First-principles data

## wurtzite gallium phosphide
GGA-PBE results
volume: 21 Å³ per atom
observed: GaP (F-43m): volume = 20.24 Å³/atom (diffraction)

## NiSi (nickel monosilicide), (001) slab, about 8 Å thick, with platinum in place of the outermost nickel
r²SCAN+SOC results
density of states within about 0.2 eV of the Fermi level: 0.339 states/eV per atom